PbZnS2 in P3m1, on the lattice of PbZnSe2
functional: LDA
theoretical minimum vertical band gap: 0.863 eV

monoclinic lithium zirconium oxide, -0.5% biaxial strain in the (001) plane
functional: PBEsol
theoretical minimum vertical band gap: 3.848 eV
experiment: unstrained Li2ZrO3 (C2/c): smallest direct gap 5.5 eV (powder, UV-vis diffuse reflectance)

InB7N8 in Amm2
functional: PBEsol
theoretical minimum vertical band gap: 0.744 eV

YLuO3 in P3m1
functional: PBE0@PBE
theoretical minimum vertical band gap: 6.662 eV